DFT results

formula; symmetry; case; lab value; theory; remark; E_vac − E_CBM [eV]
α-MgH2; P42/mnm; (100) surface, 11.3 Å film; -; DFT (PBE); -; 2.79
Li2FCl; P3m1; (11-20) surface, 7.1 Å film; -; r2SCAN meta-GGA; -; 1.18
orthorhombic SnCd2O4; -; (010) facet, 14.9 Å thick; -; DFT-LDA; -; 5.80
BaSrCl4; P4/mmm; (101) surface, 12.3 Å film; -; PBEsol+D3; -; 1.42
Sr2NF; -; (11-20) film, about 8 Å thick ({110} on the underlying cubic axes), with H for the outermost F; -; PBE+D3(BJ); -; 1.18
tetragonal HfO2; -; (101) facet, 8.8 Å thick; HfO2 (phase not stated): electron affinity = 2.7 eV; DFT (PBEsol); -; 2.50
HgCdMgTe3; No. 44; (010) facet, 4.6 Å thick; -; HSE06@PBE; -; 3.44
2H-WS2; No. 194; ultrathin sheet, 2L; WS2 (R3m): electron affinity = 3.62 eV (film, 1 layer, inverse photoemission with UPS); DFT-LDA; -; 4.20
3R-MoTe2; R3m; sheet, 1 layer; MoTe2 (P63/mmc): electron affinity = 4.14 eV (film, 5.6 nm, UPS valence edge combined with the Tauc gap); PBE0@PBE; -; 3.15
α-CsCl; -; (110) facet, 11.5 Å thick; -; DFT (PBEsol); -; 0.96
GaInSe2; -; ultrathin sheet; -; DFT-LDA; doubtful; 4.51
cubic BAs; -; (110) facet, 15.3 Å thick; -; r2SCAN+D3(BJ); -; 4.73
Al2TeSe; No. 160; ultrathin sheet, 2L; -; PBE+D3(BJ); doubtful; 3.74
Ge2BiSbTe5; Cm; (010) surface, 9.2 Å film; -; DFT (PBE); -; 4.49
In4P2AsSb; Cm; (010) surface, 4.4 Å film; -; DFT (PBE); -; 3.60
α-GaN; -; (10-10) facet, 5.6 Å thick; electron affinity = 4.06 eV ((10-10) face, scanning tunnelling spectroscopy in vacuum); PBE+D3; -; 3.70
γ-SnF2; P41212; (001) surface, 8.2 Å film; -; HSE06 hybrid DFT; -; 1.80
hexagonal ZnTe; No. 186; (10-10) facet, 3.7 Å thick; ZnTe (zincblende, F-43m): electron affinity = 3.53 eV; PBE+D4; -; 3.04
SnGeN2; No. 46; (010) facet, 11.7 Å thick; -; DFT-LDA; -; 4.13
Ca2SrF6; No. 71; (110) facet, 9.8 Å thick; -; PBE+D3(BJ); -; 1.30
Ga2TeSe; -; ultrathin sheet; -; BLYP; -; 3.81
chalcopyrite InCuSe2; -; (110) facet, 10.2 Å thick; InCuSe2 (chalcopyrite, I-42d): electron affinity = 4.58 eV (300 K); DFT (PBE); -; 4.17
Hg2CdMg2S5; No. 119; (100) facet, 4.1 Å thick; -; HSEsol; doubtful: the cells may differ in a second way, such as a distortion that only some of them made, so their differences needn't come from the stated change; 3.39
Al2PAs; No. 115; (100) facet, 13.9 Å thick; -; PBE+D3; -; 4.53
InSe; No. 58; (001) facet, 10.3 Å thick; InSe (layered, R3m): electron affinity = 4.45 eV (few layers); LAK; -; 4.49
rhombohedral Sb2Se3; -; ultrathin sheet, 1-layer slab; Sb2Se3 (Pnma): electron affinity = 4.15 eV; DFT-LDA; -; 5.19
HfSSe; No. 8; ultrathin sheet, 2L; -; DFT-LDA; -; 5.39
Sn2Ge2Se5O3; -; ultrathin sheet; -; HSE06 hybrid DFT; -; 5.33
1T-HfS2; -; ultrathin sheet, 3L; -; PBE+D3(BJ); -; 5.21
WTe2; -; point defect Se(Te) in a sheet, 1 of 24 replaced; -; HSE06 hybrid DFT; -; 3.28
WSeTe; No. 164; ultrathin sheet, 2L; -; rSCAN; -; 3.33
Ga4PAs3; No. 8; (010) facet, 4.0 Å thick; -; HSE06@PBE; -; 3.46